First-principles data

## In3NAs2 (P3m1), -1.5% uniaxial strain along [0001]
DFT (PBEsol) results
volume: 23 Å³ per atom

## CaZrPbO5 (P-1), +1.2% uniaxial strain along [100]
PET-OMAD-S (machine-learned potential) results
volume: 14 Å³ per atom

## Rb2PtI6 (Fm-3m)
TPSS results
volume: 43 Å³ per atom
expt.: volume 39.20 Å³/atom (diffraction)

## CdAlSbSe (R3m, no. 160)
DFT (r2SCAN) results
volume: 29 Å³ per atom

## SnSi2Ge2O9 (C2, no. 5)
DFT (PBEsol) results
volume: 12 Å³ per atom

## Y2RuNiZn (Imm2, no. 44)
r2SCAN+rVV10 results
volume: 19 Å³ per atom

## YPt2Al3 (P6/mmm, no. 191)
hybrid DFT (HSE06) results
volume: 17 Å³ per atom

## CaNi2AgZn2 (P-3m1)
MACE-MPA-0 (machine-learned potential) results
volume: 17 Å³ per atom